Computed values

DFT-PBEsol predicts that GaF3 (gallium trifluoride) [R-3c] (remark: doubtful) has a hole mass (harmonic mean over directions) of 5.125 m_e. DFT-r2SCAN gives WNbCSi [Pmm2] a volume of 13.6 Å³/atom. DFT-PBEsol gives Sn2PdAg [P-3m1] an elastic constant C13 of 70.33 GPa, an elastic constant C33 of 149.1 GPa, an elastic constant C44 of 47.98 GPa, a Drude plasma energy (mean over directions) of 6.891 eV, a Drude plasma energy (in the basal plane) of 7.381 eV and a Drude plasma energy (along c) of 5.787 eV. DFT (LDA) predicts that CuIr [P4/mmm] has a density of states within about 0.2 eV of the Fermi level of 1.491 states/eV per atom, a mean Fermi velocity of 3.512 10⁵ m/s, a Drude plasma energy (mean over directions) of 7.536 eV, a Drude plasma energy (in the basal plane) of 8.090 eV, a Drude plasma energy (along c) of 6.281 eV and a resistivity times mean free path, ρλ (mean over directions) of 4.407 10⁻¹⁶ Ω m². EAM (force field) predicts that Mo2Ta [I4/mmm] has a shear modulus (Hill average) of 100.1 GPa, a Young's modulus (Hill average) of 263.4 GPa, an elastic constant C11 of 360.5 GPa, an elastic constant C12 of 176.8 GPa, an elastic constant C13 of 174.3 GPa and an elastic constant C33 of 370.9 GPa. MACE-MPA-0 (machine-learned potential) predicts that SnPdAu2 [P-6m2] (remark: doubtful: the cell is unstable against strain in DFT) has an elastic constant C11 of 66.12 GPa, an elastic constant C12 of 91.81 GPa, an elastic constant C13 of 71.82 GPa, an elastic constant C33 of 122.9 GPa and an elastic constant C44 of 23.47 GPa. DFT-PBEsol gives orthorhombic iron disulphide (uniaxial [001] strain of -1.5%) a lowest optical phonon at the zone centre (negative if imaginary) of 210.2 cm⁻¹, a mean lattice thermal conductivity at 300 K of 67.45 W/(m K) and a mean lattice thermal conductivity at 300 K with a single isotope of each element of 73.31 W/(m K). Experiment gives unstrained FeS2 (Pa-3) a thermal conductivity of 38 W/(m K) (273 K). PET-OMAD-S (machine-learned potential) gives AlNaSi [P4/nmm] (at 6 GPa) an elastic constant C44 of 22.73 GPa, a Poisson's ratio (Hill average) of 0.301, a longitudinal speed of sound in a polycrystal of 6.662 km/s, a transverse speed of sound in a polycrystal of 3.556 km/s and an elastic Debye temperature of 449.4 K. In experiments on AlNaSi (tetragonal anti-PbFCl type, P4/nmm) at ambient pressure, the Debye temperature is 385 K (calorimetric, low-temperature heat capacity). DFT-r2SCAN predicts that thallium indium sulfide-II has a calculated smallest direct gap of 1.535 eV. Experiment gives TlInS2 (monoclinic layered, C2/c) a smallest direct gap of 2.28 eV (300 K, optical measurements). DFT-r2SCAN gives zinc-blende BP [F-43m] a mean electron mass of 0.31 m_e. In experiments on BP (F-43m), the electron mass is 0.67 m_e (zincblende, 300 K). DFT-PBE gives L10 IrNb a density of states within about 0.2 eV of the Fermi level of 0.803 states/eV per atom, a mean Fermi velocity of 6.237 10⁵ m/s, a Drude plasma energy (mean over directions) of 7.939 eV, a Drude plasma energy (in the basal plane) of 7.989 eV, a Drude plasma energy (along c) of 7.838 eV and a resistivity times mean free path, ρλ (mean over directions) of 5.708 10⁻¹⁶ Ω m². DFT-r2SCAN predicts that beta-elemental tin [I4_1/amd] has a density of states within about 0.2 eV of the Fermi level of 0.448 states/eV per atom, a mean Fermi velocity of 13.26 10⁵ m/s and an energy relative to the diamond structure of 122.8 meV/atom.